First-principles data

Task: estimate the r2SCAN result for the Ba-Al compound BaAl₄ (I4/mmm, tetragonal).
Answer: lattice constant a 4.559 Å, lattice constant c 11.33 Å, density 3.458 g/cm³, mean distance to the nearest neighbour 2.869 Å, shortest distance from Ba to its first shell of neighbours 3.496 Å and longest distance from Ba to its first shell of neighbours 3.636 Å
When it is measured, a = 4.566, c = 11.278 Å (body-centred tetragonal BaAl4 type) and the density is 3.54 g/cm³ (X-ray density).

Task: estimate the SevenNet-0 (machine-learned potential) result for the Li-Ni-Cu-Sn compound LiNi₃Cu₃Sn (Amm2, orthorhombic) (ε_biax = -0.8% in the (100) plane).
Answer: volume 12 Å³/atom

Task: estimate the PBE result for cadmium mercury zinc selenide (Cd₃HgZn₂Se₆) (Cm, monoclinic) (remark: doubtful: the gap is so narrow that the bands may be inverted).
Answer: hole mass (harmonic mean over directions) 0.108 m_e

Task: estimate the SCAN result for Ni₄SiGe₃ (Pmn2₁, orthorhombic).
Answer: density of states within about 0.4 eV of the Fermi level 0.295 states/eV per atom

Q: What does WC give for cesium gold copper chloride (CsAuCuCl₃) (Ama2, orthorhombic)?
A: The formation energy is -1.0 eV/atom.

Task: estimate the PBEsol result for the Re-Cu-Al compound Re₂CuAl (Pmmm, orthorhombic).
Answer: volume 14 Å³/atom

Q: What does PBEsol give for the Ti-Mo-Al compound TiMoAl₄ (Amm2, orthorhombic) (ε_biax = +2% in the (010) plane)?
A: The density of states within about 0.2 eV of the Fermi level is 0.647 states/eV per atom, the energy relative to the unstrained cell is 6.832 meV/atom and the mean in-plane stress, positive in tension is 3.581 GPa.

Q: What does PBEsol give for SiO₂ (Ima2, orthorhombic)?
A: The volume is 18 Å³/atom.
In experiments on SiO2 (P3221), the volume is 12.58 Å³/atom (298 K, diffraction).

Task: estimate the PBE result for manganese iridium cobalt germanide (Mn₂IrCoGe₂) (P6̄m2, hexagonal) (ε_biax = +2% in the (0001) plane).
Answer: magnetic moment 1.0 μB/atom

Task: estimate the PBE result for vanadium oxide (V₅O₁₂) (C2, monoclinic).
Answer: magnetic moment 0.1 μB/atom

Task: estimate the PBE result for rhombohedral CsGeBr₃ (R3m, rhombohedral) (biaxially strained by +2% in the (0001) plane, cell otherwise fixed) (remark: doubtful).
Answer: mean electronic relative permittivity 3.821 and long-wavelength refractive index (mean over directions) 1.955

Task: estimate the MEAM (force field) result for MnFe2 (C2/m) (-2.4% biaxial strain in the (010) plane).
Answer: volume 12 Å³/atom

Task: estimate the LDA result for tantalum vanadium nitride (TaVN₂) (P6̄, hexagonal) (at p = 6 GPa).
Answer: volume 10 Å³/atom

Task: estimate the rVV10 result for WSeTe (Cm, monoclinic) (ε_biax = +0.8% in the (001) plane).
Answer: longest distance from Te to its first shell of neighbours 2.767 Å and strain normal to the (001) plane -0.318 %

Q: What does LDA+SOC give for GeS (F4̄3m, cubic) (remark: doubtful)?
A: The density of states within about 0.2 eV of the Fermi level is 0.134 states/eV per atom.

Task: estimate the LDA result for a 2D form of GeSe (+3% equibiaxial in-plane strain).
Answer: energy relative to the unstrained cell 14.62 meV/atom and mean in-plane stress, positive in tension 1.833 N/m

Q: What does LDA give for CuHgSBr (Pmma, orthorhombic) (ε_biax = +3% in the (100) plane) (remark: doubtful: it relaxed to a cell whose proportions differ from the given one's by over 8%)?
A: The volume is 22 Å³/atom.
Experimentally, unstrained CuHgSBr (Pmma) has a volume of 23.77 Å³/atom (diffraction).

Q: What does MACE-MPA-0 (machine-learned potential) give for LaYTaNbO₈ (P2, monoclinic)?
A: The formation energy is -3.3 eV/atom.

Q: What does rev-vdW-DF2 give for WMoSe₂Te₂ (P6̄m2, hexagonal)?
A: The shear modulus (Hill average) is 34.29 GPa, the Young's modulus (Hill average) is 82.25 GPa, the elastic constant C11 is 157.4 GPa, the elastic constant C12 is 34.69 GPa and the elastic constant C13 is 11.96 GPa.

Q: What does AM05 give for the Fe-Co-Ni compound Fe₃Co₂Ni (P4/mmm, tetragonal)?
A: The formation energy is 0.0 eV/atom.

Q: What does PBEsol give for magnesium zinc oxide (Mg₃Zn₅O₈) (Pm, monoclinic) (Pm atomic arrangement with 42% mixed pairs)?
A: The calculated smallest direct gap is 1.504 eV.

Q: What does HSE06@PBE give for InGaSe2 (P63mc)?
A: The calculated band gap is 1.1 eV.

Q: What does r2SCAN give for tungsten selenide (WSe₃) (P6/mmm, hexagonal)?
A: The bulk modulus is 63 GPa.

Q: What does CHGNet 0.3.0 (machine-learned potential) give for a 2D form of NbSSe?
A: The mean in-plane Young's modulus of the sheet is 31.08 N/m.